First-principles data

formula  symmetry  case  functional  bulk modulus B [GPa]  experiment
GaAl2Sb2As  I-4m2  -  PET-MAD-S 1.6 (machine-learned potential)  55  -
zircon-type lutetium orthovanadate  -  -  PET-OMAD-S (machine-learned potential)  111  bulk modulus = 147 GPa (powder, high-pressure X-ray diffraction in methanol-ethanol)
cesium gold selenide CsAu3Se2  P-3m1, #164  -  GGA-PBEsol  13  -
cassiterite (tin dioxide)  -  initially in the rutile phase  GGA-PBEsol  191  bulk modulus = 218 GPa (rutile, K' fixed at 7)
BaMg2Sb2  P-3m1  -  PET-OMAD-S (machine-learned potential)  37  -
La-Cu compound LaCu2  P6/mmm, #191  keeping the LaGa2 lattice  GGA-PBEsol  42  -
Hf2CN  P4/mmm, #123  -  PET-OMAD-S (machine-learned potential)  246  -
V-Nb compound VNb  Pm-3m, #221  -  r²SCAN  180  VNb (alloy, Im-3m): bulk modulus = 153.8 GPa (from elastic constants measured by in-situ neutron diffraction)